DFT results

A neutral Ga vacancy in InGaO3 in R3c (40-atom cell) was studied in LDA, where its calculated max. energy gap near E_F equals 1.388 eV and its calculated energy gap between occupied and unoccupied states equals 0.000 eV. As measured, undoped InGaO3 (β-Ga2O3 type, C2/m) has a band gap of 3.3 eV (approximate).
Within r²SCAN0, a neutral Se(Hg) center in Be3HgCdSe5 in Imm2, #44 (calculated in a cell of 50 atoms) is found to have a calculated max. energy gap near E_F of 2.810 eV and a calculated energy gap between occupied and unoccupied states of 2.810 eV.
A P(Si) center in carborundum in R3m, #160 (doped at 1 in 16, biaxially strained by -1% in the (111) plane) was studied in PBEsol+D3(BJ), where its calculated max. energy gap near E_F equals 1.179 eV and its calculated energy gap between occupied and unoccupied states equals 0.000 eV. As measured, undoped SiC (4H, P63mc) has a band gap of 3.2 eV (indirect).
CsPbBr3 in I4/mcm was studied in PBE, where its calculated max. energy gap near E_F equals 1.959 eV and its calculated energy gap between occupied and unoccupied states equals 1.959 eV.
Within PBEsol, a Pb(Bi) center in a sheet of BiSbTe3 (1 out of 4) is found to have a calculated max. energy gap near E_F of 0.755 eV and a calculated energy gap between occupied and unoccupied states of 0.000 eV.
A La(Sc) center in double perovskite cesium sodium scandium chloride in Fm-3m, #225 (1 out of 4) was studied in HSE03, where its calculated max. energy gap near E_F equals 5.376 eV and its calculated energy gap between occupied and unoccupied states equals 5.376 eV.
Within PBE0, a neutral V(S) center in hexagonal zinc monosulfide (calculated in a cell of 36 atoms) is found to have a calculated max. energy gap near E_F of 3.881 eV and a calculated energy gap between occupied and unoccupied states of 3.881 eV. As measured, undoped ZnS (2H, P63mc) has a band gap of 3.91 eV (2 K, gap at Gamma).
Al2GaScO6 in R3, #146 was studied in HSE06, where its calculated max. energy gap near E_F equals 6.481 eV and its calculated energy gap between occupied and unoccupied states equals 6.481 eV.
SnGe4STe4 in Cm, #8 was studied in HSE06@PBE (remark: doubtful: the k-points may have missed a band edge, or a crossing of bands), where its calculated max. energy gap near E_F equals 1.062 eV and its calculated energy gap between occupied and unoccupied states equals 1.062 eV.
Within r2SCAN, Sn substituting for Ga in Li2GaAlO4 in C2221 (1 in 4) is found to have a calculated max. energy gap near E_F of 2.950 eV and a calculated energy gap between occupied and unoccupied states of 0.082 eV.
Within PBEsol, a neutral H interstitial in ScAl2N3 in Immm (30-atom cell) is found to have a calculated max. energy gap near E_F of 1.460 eV and a calculated energy gap between occupied and unoccupied states of 0.000 eV.
A Pb(In) center in Sc3InO6 in R3, #146 (1 out of 4) was studied in PBE, where its calculated max. energy gap near E_F equals 1.987 eV and its calculated energy gap between occupied and unoccupied states equals 0.151 eV.
Within PBE+D3(BJ), sinoite (disilicon dinitride oxide) is found to have a calculated max. energy gap near E_F of 5.618 eV and a calculated energy gap between occupied and unoccupied states of 5.618 eV.
Within GFN1-xTB (tight binding), As substituting for Se (site 2 of 3) in Mo4S5Se3 in P3m1 (1 in 9) (remark: doubtful: it relaxed to a cell whose proportions differ from the given one's by over 8%) is found to have a calculated max. energy gap near E_F of 0.403 eV and a calculated energy gap between occupied and unoccupied states of 0.000 eV.
A neutral In(Al) center (next to 4 P) in Al2In2P3As in Pmm2, #25 (calculated in a cell of 32 atoms) was studied in PBE, where its calculated max. energy gap near E_F equals 1.212 eV and its calculated energy gap between occupied and unoccupied states equals 1.212 eV.
AlSc5N6 in C2/m, #12 was studied in PBE0, where its calculated max. energy gap near E_F equals 1.899 eV and its calculated energy gap between occupied and unoccupied states equals 1.899 eV.
Within HSE06@PBE, K3Ta2NbO9 in P4/mmm is found to have a calculated max. energy gap near E_F of 3.513 eV and a calculated energy gap between occupied and unoccupied states of 3.513 eV.
Within HSE06@PBE, a neutral Hf(i) center in t-hafnium(IV) oxide (calculated in a cell of 24 atoms) is found to have a calculated max. energy gap near E_F of 3.533 eV and a calculated energy gap between occupied and unoccupied states of 1.258 eV. Measurements on undoped HfO2 (monoclinic, P21/c) find a band gap of 5.7 eV.
Within r²SCANh, a neutral H(i) center in MgCdSSe in R3m, #160 (calculated in a cell of 28 atoms) is found to have a calculated max. energy gap near E_F of 2.306 eV, a calculated energy gap between occupied and unoccupied states of 0.364 eV, a net magnetic moment of the simulation cell (spin only) of 1 μB and a maximum local spin moment of 0.095 μB.
A neutral S vacancy in demicheleite-(Cl) (BiSCl) in Pnma (24-atom cell) was studied in PBE0, where its calculated max. energy gap near E_F equals 2.873 eV and its calculated energy gap between occupied and unoccupied states equals 2.873 eV. Measurements on undoped BiSCl (Pnma) find a band gap of 1.89 eV (experimental value quoted from Springer Materials).
A Cl(S) center in ScLiS2 in R-3m, #166 (1 out of 14) was studied in PBE, where its calculated max. energy gap near E_F equals 1.690 eV and its calculated energy gap between occupied and unoccupied states equals 0.000 eV.
Within HSE06, Rb2Mg2SbBi in P4mm is found to have a calculated max. energy gap near E_F of 1.360 eV and a calculated energy gap between occupied and unoccupied states of 1.360 eV.
ordered W0.5Mo0.5Se2 in P-6m2, #187 was studied in rev-vdW-DF2, where its calculated max. energy gap near E_F equals 0.894 eV and its calculated energy gap between occupied and unoccupied states equals 0.894 eV. In experiments on W0.5Mo0.5Se2 (monolayer, P63/mmc), the optical gap is 1.57 eV (monolayer, 300 K, photoluminescence).
A Sb(Sn) center in SnZrBa2O6 in Fm-3m, #225 (1 out of 4) was studied in PBEsol, where its calculated max. energy gap near E_F equals 2.159 eV and its calculated energy gap between occupied and unoccupied states equals 0.000 eV. As measured, undoped BaZr0.5Sn0.5O3 (alloy, Pm-3m) has a band gap of 4.2 eV (UV-vis diffuse reflectance at room temperature).
A neutral V(Bi) center in mullite-type Al4Bi2O9 (calculated in a cell of 30 atoms) was studied in PBEsol, where its calculated max. energy gap near E_F equals 2.981 eV and its calculated energy gap between occupied and unoccupied states equals 0.000 eV.
gamma-trigermanium tetranitride was studied in PBE+D3, where its calculated max. energy gap near E_F equals 2.061 eV and its calculated energy gap between occupied and unoccupied states equals 2.061 eV.
Within WC, In substituting for Mo in WMoS4 in R3m (1 in 4) is found to have a calculated max. energy gap near E_F of 0.553 eV and a calculated energy gap between occupied and unoccupied states of 0.000 eV. Experimentally, Mo0.5W0.5S2 (R3m) has an optical gap of 1.87 eV (nanostructure, 1 layer, 295 K, reflectance contrast).
Within PBE, a neutral O vacancy in SnO2 in P42/nmc (24-atom cell) is found to have a calculated max. energy gap near E_F of 1.076 eV and a calculated energy gap between occupied and unoccupied states of 1.076 eV. Experimentally, SnO2 (P42/mnm) has a band gap of 3.6 eV (n-type).
A F(O) center (site 3 of 3) in titanium(IV) oxide in C2221, #20 (1 out of 24) was studied in B3LYP, where its calculated max. energy gap near E_F equals 3.960 eV, its calculated energy gap between occupied and unoccupied states equals 0.740 eV and its maximum local spin moment equals 0.239 μB. In the lab, undoped TiO2 (anatase, I41/amd) shows a band gap of 3.2 eV.
A neutral V(Cl) center (5-fold site) in Suzuki phase MnNa6Cl8 (calculated in a cell of 30 atoms) was studied in HSE06, where its calculated max. energy gap near E_F equals 2.987 eV, its calculated energy gap between occupied and unoccupied states equals 0.911 eV, its net magnetic moment of the simulation cell (spin only) equals 9 μB and its maximum local spin moment equals 4.555 μB.
A B(C) center (site 4 of 7) in SnSi6C7 in R3m, #160 (4.76% B doping) was studied in MS2, where its calculated max. energy gap near E_F equals 0.945 eV and its calculated energy gap between occupied and unoccupied states equals 0.000 eV.
ordered In0.6Al0.4P in Cm, #8 was studied in HSE06, where its calculated max. energy gap near E_F equals 1.904 eV and its calculated energy gap between occupied and unoccupied states equals 1.904 eV. In the lab, In0.6Al0.4P (alloy, P63mc) shows a band gap of 2.23 eV (nanostructure, 300 K, photoluminescence).